DFT results

DFT (LDA) predicts that Ru3Nb2Ca (P4/mmm, No. 123) has a computed band-gap energy of 0.00 eV.

vdW-DF2 predicts that RuTaSi (P2_1/m, No. 11) has a computed band-gap energy of 0.00 eV. As measured, RuTaSi (Ima2) has a band gap of 0 eV (a metal, no gap).

AM05 predicts that PbGaF5 (C2/c) has a computed band-gap energy of 4.21 eV.

r2SCAN+SOC gives the (11-20) face of ZnPtBa (P-6m2, No. 187) (film thickness 4.4 Å) a computed band-gap energy of 0.00 eV.

DFT-HSE06 gives GaCd2CuSe4 (Pmn2_1, No. 31) a computed band-gap energy of 1.38 eV.

HSEsol gives the (100) surface of Mg2AgAlSe4 (I-42m) (8.9 Å film) a computed band-gap energy of 2.01 eV.

DFT-HSE06 gives Ti6AuGa5 (Immm) a computed band-gap energy of 0.00 eV.

DFT-HSE06 predicts that the (001) face of Ru6NbHf5 (Immm, No. 71) (film thickness 13.6 Å) has a computed band-gap energy of 0.00 eV.

HSE12s predicts that the (11-20) face of Al3Pt4Sc (R-3m, No. 166) (film thickness 8.6 Å) has a computed band-gap energy of 0.00 eV.

OFR2 predicts that MgAgBi (P4/nmm) has a computed band-gap energy of 0.00 eV.

BEEF-vdW predicts that SnSc3O (P4/mbm, No. 127) has a computed band-gap energy of 0.00 eV.

DFT-HSE06 predicts that the (110) surface of Nb4VIr5 (P4/mmm) (8.0 Å film) has a computed band-gap energy of 0.00 eV.